Calculated properties

Co1 Pt3 Si4 [No. 11] by SevenNet-0 (machine-learned potential) → K0 168 GPa
inverse perovskite Ca3SnO by GGA-PBE → K0 57 GPa
Fe3 Mn2 [No. 69] by MEAM (force field) → K0 159 GPa [expt.: Fe3 Mn2 (alloy, Fm-3m): bulk modulus = 123 GPa (293 K, ultrasonic pulse-echo overlap)]
Co4HfZrSi4 [C2/m] by PET-OMat-S (machine-learned potential) → K0 180 GPa
As1 Ga1 In1 P1 [No. 156] by GFN1-xTB (tight binding) → K0 64 GPa
SnPtS4 [P2/m] by MACE-MPA-0+D3(BJ) (machine-learned potential) → K0 51 GPa
SnGeSTe [R3m] by PET-MAD-S 1.6 (machine-learned potential) (remark: doubtful: it relaxed to a cell whose proportions differ from the given one's by over 8%) → K0 26 GPa
Al3 Ni1 Pt1 Ru1 [No. 12] by PET-OMat-S (machine-learned potential) → K0 179 GPa
Cl6 Cs1 Mg2 Rb1 [No. 187] by PBE+D3(BJ) → K0 17 GPa
Ta5NbSb2 [P-4m2] by MACE-MPA-0 (machine-learned potential) → K0 252 GPa
sphalerite-type cadmium telluride by LDA → K0 46 GPa [expt.: bulk modulus = 42.9 GPa]
In6P4SbAs [Cm] by PET-MAD-S 1.6+D3(BJ) (machine-learned potential) → K0 61 GPa
Bi4Sb4Se5STe6 [Pm] by PET-OMAD-S+D3(BJ) (machine-learned potential) → K0 47 GPa
InGaS3 [R3c] by r²SCAN → K0 81 GPa
Hf1 N3 Ti2 [No. 71] by PET-OMAD-S (machine-learned potential) → K0 255 GPa
PbSi5Ge4C2 [Cm] by PET-MAD-S 1.6 (machine-learned potential) → K0 92 GPa
Ga2Al2Sb3As [Fmm2] by PET-MAD-S 1.6 (machine-learned potential) → K0 54 GPa
Al5BN6 [P-62m] by rVV10 → K0 94 GPa
InGaTeSe [P2/m] by SevenNet-l3i5 (machine-learned potential) → K0 33 GPa
Nb1 Ta1 [No. 221] by GGA-PBE → K0 183 GPa
InF3 [R-3m] by GGA-PBEsol → K0 93 GPa
As1 Ga5 N2 P2 [No. 160] by PET-OMAD-S (machine-learned potential) → K0 97 GPa
Ag4 Bi1 In7 [No. 38] by MACE-MPA-0 (machine-learned potential) → K0 45 GPa
Ru2NiCu [R-3m] by PET-OMat-S (machine-learned potential) → K0 218 GPa
AgAl6 [R-3] by GGA-PBEsol → K0 88 GPa
As1 In5 P4 [No. 44] by GGA-PBE → K0 59 GPa
BaSr3F8 [Pm-3m] by PET-MAD-S 1.6+D3(BJ) (machine-learned potential) → K0 71 GPa
La1 Lu1 O6 Sc1 Y1 [No. 146] by SevenNet-l3i5 (machine-learned potential) → K0 114 GPa
TlBiSSe [C2/m] by SevenNet-l3i5 (machine-learned potential) → K0 36 GPa
Mo1 Ta2 W2 [No. 107] by GGA-PBE → K0 255 GPa
Ge1 Mo1 Si3 W1 [No. 38] by SevenNet-l3i5 (machine-learned potential) → K0 216 GPa
Al5 As1 N2 P2 [No. 160] by SevenNet-0 (machine-learned potential) → K0 94 GPa